DFT results

Task: estimate the DFT (r2SCAN) result for the point defect Zr_Hf in intermetallic HfMn4In [F-43m, no. 216] (site fraction 1/4).
Answer: DOS within ~0.4 eV of EF 0.599 states/eV per atom, spin polarisation in the vicinity of the Fermi level -3.93 %, net magnetic moment of the simulation cell (spin only) 52.3 μB and largest on-site spin moment 3.656 μB

Task: estimate the r2SCAN+SOC result for the point defect Sn_Mg (q = 0) in intermetallic Mg3RuRh2Sn3 [P-62m, no. 189] (27 atoms per supercell).
Answer: DOS within ~0.4 eV of EF 0.412 states/eV per atom

Task: estimate the DFT (LDA) result for a (001) slab of intermetallic Au3Ag6In2 (roughly 10 angstroms thick, using the ordered phase's crystallographic axes) (remark: doubtful).
Answer: DOS within ~0.2 eV of EF 0.300 states/eV per atom

Q: What does SevenNet-l3i5 (machine-learned potential) give for a (001)-oriented surface of intermetallic LaFeAl4 [Pmma, no. 51] (film 13.8 angstroms in thickness)?
A: The surface energy is 0.82 J/m2.

In the lab, Li2O (Fm-3m) shows a band gap of 8.0 eV.
Task: estimate the hybrid DFT (HSE06) result for the lithium oxide Li2O [Pnma, no. 62].
Answer: calculated largest Eg near the Fermi energy 7.521 eV and calculated energy of the lowest unoccupied state relative to the highest occupied state 7.521 eV

Q: What does DFT (LDA) give for the point defect Hg_Zn (next to 12 Zn) in intermetallic VZn7 [Fm-3m, no. 225] (site fraction 1/28) (remark: doubtful: it includes the strain energy of another functional's geometry)?
A: The ΔE_sub is 0.99 eV.

Q: What does DFT (r2SCAN) give for a (101)-oriented surface of bismuth niobium oxide BiNbO4 [I41/a, no. 88] (film 9.6 angstroms in thickness)?
A: The E_vac − E_CBM is 2.71 eV.

Q: What does DFT (PBEsol) give for the point defect I_Te (4-fold site) in scandium telluride Sc3Te4 [Pbam, no. 55] (site fraction 1/16)?
A: The ΔE_sub is -0.04 eV.

Task: estimate the DFT (PBEsol) result for a (100)-oriented surface of intermetallic CaRuSn [P4/nmm, no. 129] (film 11.3 angstroms in thickness).
Answer: DOS within ~0.2 eV of EF 0.663 states/eV per atom

Q: What does r2SCAN+D3(BJ) give for the point defect Ir_V (4-fold site) in beta-V2O5 (site fraction 1/8) (remark: doubtful)?
A: The largest on-site spin moment is 0.777 μB.

Task: estimate the DFT (PBEsol) result for a (001) slab of Ti2MoGe2Si4 (roughly 13 angstroms thick, using the ordered phase's crystallographic axes).
Answer: a 4.732 Å, lattice parameter b 8.219 Å, mean nearest-neighbour distance 2.554 Å and distance between the outermost atomic planes 11.00 Å

Q: What does DFT (PBEsol) give for intermetallic Rh5Pd [P4/mmm, no. 123]?
A: The ΔEf is 0.03 eV/atom.

Q: What does hybrid DFT (HSE06) give for the point defect Na_Si in Mn5Si3-type Y5Si3 (site fraction 1/12)?
A: The ΔE_sub is 4.11 eV.

Q: What does MACE-MPA-0+D3(BJ) (machine-learned potential) give for Ga2GeS [I-42d, no. 122]?
A: The elastic stiffness coefficient c44 is 29.03 GPa, the νH is 0.337, the longitudinal wave velocity of the polycrystalline aggregate is 4.571 km s⁻¹, the vt (polycrystal) is 2.265 km s⁻¹ and the Debye temperature derived from elastic moduli is 270.1 K.

Task: estimate the DFT (PBEsol) result for intermetallic Ti3Ir2NiGa3 [P-62m, no. 189].
Answer: volume 14.3 Å³/atom

Task: estimate the DFT (r2SCAN) result for the (10-10) surface of Zr3Ir2AuAl3 [P-62m] (18.9 Å film).
Answer: mean nearest-neighbour distance 2.668 Å, film thickness measured between the outermost atomic centers 17.39 Å and shortest interatomic distance 2.566 Å

Task: estimate the HISS result for Cd7ZnSeTe7 [Cm, no. 8].
Answer: calculated largest Eg near the Fermi energy 1.593 eV and calculated energy of the lowest unoccupied state relative to the highest occupied state 1.593 eV

Task: estimate the DFT (PBEsol) result for the point defect Ga_Si (site 3 of 3) in titanium tantalum silicide Ti3Ta3Si4 [C2, no. 5] (site fraction 1/12).
Answer: DOS within ~0.4 eV of EF 0.397 states/eV per atom

Task: estimate the PBEsol+DMFT result for the point defect Mo_Sc in hexagonal delafossite ScCuO2 (site fraction 1/8).
Answer: largest persistent d-electron local moment in the paramagnet 2.701 μB and instantaneous d-shell moment (maximum over sites) 2.886 μB

Task: estimate the optB86b-vdW result for the magnesium tantalum nitride Mg2TaN3 [C2/m, no. 12].
Answer: calculated largest Eg near the Fermi energy 1.173 eV and calculated energy of the lowest unoccupied state relative to the highest occupied state 1.173 eV

Task: estimate the DFT (PBEsol) result for the point defect P_C (site 4 of 6) in tantalum niobium vanadium carbide Ta4NbV3C8 [Pmm2, no. 25] (site fraction 1/16).
Answer: ΔE_sub 1.80 eV

Q: What does PET-OMat-S (machine-learned potential) give for TlAgMnSnBr6 [R3, no. 146]?
A: The vt (polycrystal) is 1.080 km s⁻¹ and the Debye temperature derived from elastic moduli is 114.3 K.

Task: estimate the DFT (PBEsol) result for the point defect Ag_Hg in HgZn2S2Te [Imm2, no. 44] (site fraction 1/5).
Answer: DOS within ~0.4 eV of EF 0.092 states/eV per atom

Task: estimate the DFT (r2SCAN) result for Pd2Ge3 [Pnma].
Answer: a 16.79 Å, lattice parameter b 3.236 Å and unit cell dimension c 6.340 Å

Task: estimate the DFT (r2SCAN) result for a (110)-oriented surface of intermetallic Y3RhNi [P21/m, no. 11] (film 13.7 angstroms in thickness).
Answer: calculated band-gap energy 0.00 eV

Task: estimate the DFT (r2SCAN) result for a neutral N vacancy in K3CoN6O12 [Fm-3] (44-atom cell).
Answer: calculated largest Eg near the Fermi energy 1.603 eV and calculated energy of the lowest unoccupied state relative to the highest occupied state 1.603 eV

Task: estimate the DFT (LDA) result for a (100)-oriented surface of intermetallic NbRh5 [Cmmm, no. 65] (film 5.7 angstroms in thickness).
Answer: DOS within ~0.2 eV of EF 1.519 states/eV per atom

Task: estimate the r2SCAN+rVV10 result for intermetallic WRuNi2 [I-4m2, no. 119].
Answer: DOS within ~0.4 eV of EF 0.910 states/eV per atom

As measured, TiS2 (P-3m1) has a band gap of 0.17 eV (1T).
Q: What does HISS give for 1T-TiS2?
A: The calculated largest Eg near the Fermi energy is 0.983 eV and the calculated energy of the lowest unoccupied state relative to the highest occupied state is 0.983 eV.

Task: estimate the hybrid DFT (HSE06) result for the point defect Cu_i (q = 0) in Cd2STe [R3m, no. 160] (48-atom supercell, elemental reference states) (remark: doubtful: it includes the strain energy of another functional's geometry).
Answer: E_f 1.63 eV

Task: estimate the DFT (PBEsol) result for a (001)-oriented surface of sodium lithium iridium oxide Na2Li2IrO4 [C2/m, no. 12] (film 6.0 angstroms in thickness).
Answer: workfunction 2.61 eV

Q: What does hybrid DFT (HSE06) give for a (10-10)-oriented surface of intermetallic LaRh2 [P63/mmc, no. 194] (film 4.6 angstroms in thickness)?
A: The workfunction is 2.52 eV.